Simulation summary

LDA run on Ca2RuO4 (space group Cmce) (remark: doubtful) finished: heat of formation = -2.70 eV atom⁻¹
MACE-MPA-0 (machine-learned potential) run on NbW (space group Pm-3m) finished: heat of formation = -0.04 eV atom⁻¹
LDA run on AlWN2 (space group P-6m2) (remark: doubtful: it includes the strain energy of another functional's geometry) finished: heat of formation = -0.78 eV atom⁻¹
PET-OMat-S (machine-learned potential) run on HfZrN2 (space group C2/m) finished: heat of formation = -1.82 eV atom⁻¹
SCAN run on HfZrTi2Si8 (space group Amm2) (remark: doubtful: it includes the strain energy of another functional's geometry) finished: heat of formation = -0.55 eV atom⁻¹
WC run on ZrHfCN (space group R3m) (remark: doubtful: it includes the strain energy of another functional's geometry) finished: heat of formation = -1.52 eV atom⁻¹
GGA-PBEsol run on HfNbCN (space group R3m) finished: heat of formation = -1.23 eV atom⁻¹
r2SCAN+D3(BJ) run on Cs2AuPBr6 (space group P4/mmm) finished: heat of formation = -1.14 eV atom⁻¹
GGA-PBE run on CoPtAgAl (space group P4mm) finished: heat of formation = -0.16 eV atom⁻¹
r²SCAN run on Mo5Al3 (space group I4/mcm) finished: heat of formation = -0.16 eV atom⁻¹
SevenNet-l3i5 (machine-learned potential) run on Hf4C3N (space group R-3m) finished: heat of formation = -1.25 eV atom⁻¹
GGA-PBE run on TaNb3C4 (space group P-6m2) finished: heat of formation = -0.47 eV atom⁻¹
GGA-PBEsol run on Zr5AgSn3 (space group P6_3/mcm) finished: heat of formation = -0.58 eV atom⁻¹
LDA run on Hf2Ti3CN4 (space group C2/m) finished: heat of formation = -1.94 eV atom⁻¹
GGA-PBE run on Zr2NbO6 (space group P-3m1) finished: heat of formation = -3.01 eV atom⁻¹
PBE+U run on Mg6CrNi3O12 (space group R32) finished: heat of formation = -2.06 eV atom⁻¹
r²SCAN run on CoAu2In3 (space group P3m1) (remark: doubtful: it includes the strain energy of another functional's geometry) finished: heat of formation = 0.13 eV atom⁻¹
GGA-PBE run on LaV6Sn5 (space group R-3m) finished: heat of formation = -0.18 eV atom⁻¹
GGA-PBEsol run on Au2Cl3 (space group R-3c) (remark: doubtful: it includes the strain energy of another functional's geometry) finished: heat of formation = -0.02 eV atom⁻¹
PET-OMat-S (machine-learned potential) run on MgLaNi2S6 (space group Fm-3m) finished: heat of formation = -0.56 eV atom⁻¹
MACE-MPA-0+D3(BJ) (machine-learned potential) run on ZnAl6SiN8 (space group Pm) finished: heat of formation = -1.36 eV atom⁻¹
GGA-PBEsol run on CoFePtNi9 (space group P4mm) (remark: doubtful: it includes the strain energy of another functional's geometry) finished: heat of formation = -0.03 eV atom⁻¹
GGA-PBEsol run on ScMn6Sn6 (space group P6/mmm), spins ferromagnetic finished: heat of formation = -0.17 eV atom⁻¹
r²SCAN run on Sb2AlAs3 (space group P3m1) (remark: doubtful: it includes the strain energy of another functional's geometry) finished: heat of formation = -0.05 eV atom⁻¹
LAK run on TiCo (space group R-3m) (remark: doubtful: it includes the strain energy of another functional's geometry) finished: heat of formation = 0.22 eV atom⁻¹; vs measured: TiCo (Pm-3m): formation enthalpy = -82.6 kJ/mol (298 K, direct synthesis calorimetry)
PET-MAD-S 1.6 (machine-learned potential) run on Ti4MoC5 (space group R-3m) finished: heat of formation = -0.86 eV atom⁻¹
rev-vdW-DF2 run on Zr3Se4Te2 (space group P-3m1) finished: heat of formation = -1.23 eV atom⁻¹
MACE-MPA-0 (machine-learned potential) run on MoSiC2 (space group P3m1) finished: heat of formation = 0.11 eV atom⁻¹
GGA-PBE run on YNi4Al8 (space group I4/mmm) finished: heat of formation = -0.59 eV atom⁻¹
LDA run on Ti4InAlN2 (space group P-6m2) (remark: doubtful: it includes the strain energy of another functional's geometry) finished: heat of formation = -1.43 eV atom⁻¹
GGA-PBEsol run on CsAu3NI (space group P3m1) (remark: doubtful) finished: heat of formation = 0.08 eV atom⁻¹
GGA-PBE run on Zr2Si3C2Ge3 (space group R3m) finished: heat of formation = 0.17 eV atom⁻¹